Simulation summary

ordered W0.75Mo0.25C (space group Imm2)
functional: PET-OMat-S (machine-learned potential)
VRH shear modulus G: 255.2 GPa
isotropic Young's modulus in the Voigt–Reuss–Hill (VRH) scheme: 621.8 GPa
ν (Hill average): 0.218
longitudinal acoustic velocity (polycrystalline average): 7.190 km/s
transverse sound velocity v_t of the polycrystalline aggregate: 4.315 km/s
Debye temperature from elastic constants: 648.3 K

PtPd2Au (space group C2/m)
functional: PET-OMat-S (machine-learned potential)
VRH shear modulus G: 40.66 GPa
isotropic Young's modulus in the Voigt–Reuss–Hill (VRH) scheme: 113.2 GPa
C11: 243.4 GPa
C12: 145.3 GPa
C13: 134.9 GPa
C33: 254.1 GPa

La4Pt3AuGe8 (space group Cm)
functional: PET-MAD-S 1.6 (machine-learned potential)
VRH shear modulus G: 32.38 GPa
isotropic Young's modulus in the Voigt–Reuss–Hill (VRH) scheme: 85.92 GPa
maximum zone-centre phonon frequency ω_max of the modelled cell: 219.6 cm-1
E_mix (ref. LaPtGe2 and LaAuGe2, both Cmcm): 3.349 meV atom⁻¹
ν (Hill average): 0.327
longitudinal acoustic velocity (polycrystalline average): 3.681 km/s

NbAl4 (space group Cm)
functional: SevenNet-l3i5 (machine-learned potential)
VRH shear modulus G: 26.70 GPa
isotropic Young's modulus in the Voigt–Reuss–Hill (VRH) scheme: 73.10 GPa
maximum zone-centre phonon frequency ω_max of the modelled cell: 355.8 cm-1
ν (Hill average): 0.369
longitudinal acoustic velocity (polycrystalline average): 5.720 km/s
transverse sound velocity v_t of the polycrystalline aggregate: 2.607 km/s

Te2As2S (space group R-3m)
functional: rVV10
VRH shear modulus G: 22.94 GPa
isotropic Young's modulus in the Voigt–Reuss–Hill (VRH) scheme: 57.39 GPa
C11: 97.79 GPa
C12: 22.64 GPa
C13: 22.11 GPa

Ta2NbHfO8 (space group Pmmm)
functional: SevenNet-0 (machine-learned potential)
VRH shear modulus G: 57.44 GPa
isotropic Young's modulus in the Voigt–Reuss–Hill (VRH) scheme: 157.2 GPa
maximum zone-centre phonon frequency ω_max of the modelled cell: 580.2 cm-1
ν (Hill average): 0.369
longitudinal acoustic velocity (polycrystalline average): 5.683 km/s
transverse sound velocity v_t of the polycrystalline aggregate: 2.592 km/s

SrCO3 (strontium carbonate) (space group P2_1/m)
functional: SevenNet-l3i5 (machine-learned potential)
VRH shear modulus G: 23.59 GPa
isotropic Young's modulus in the Voigt–Reuss–Hill (VRH) scheme: 62.07 GPa
ν (Hill average): 0.316
longitudinal acoustic velocity (polycrystalline average): 4.996 km/s
transverse sound velocity v_t of the polycrystalline aggregate: 2.592 km/s
Debye temperature from elastic constants: 358.7 K
lab value: SrCO3 (Pnma): shear modulus = 31 GPa (Brillouin scattering), longitudinal speed of sound = 5.3 km/s (isotropic average from Brillouin elastic constants), transverse speed of sound = 2.8 km/s (isotropic average from Brillouin elastic constants)

SrZnOTe (space group Cmc21)
functional: MACE-MPA-0+D3(BJ) (machine-learned potential)
VRH shear modulus G: 25.54 GPa
isotropic Young's modulus in the Voigt–Reuss–Hill (VRH) scheme: 65.74 GPa
ν (Hill average): 0.287
longitudinal acoustic velocity (polycrystalline average): 3.997 km/s
transverse sound velocity v_t of the polycrystalline aggregate: 2.184 km/s
Debye temperature from elastic constants: 255.0 K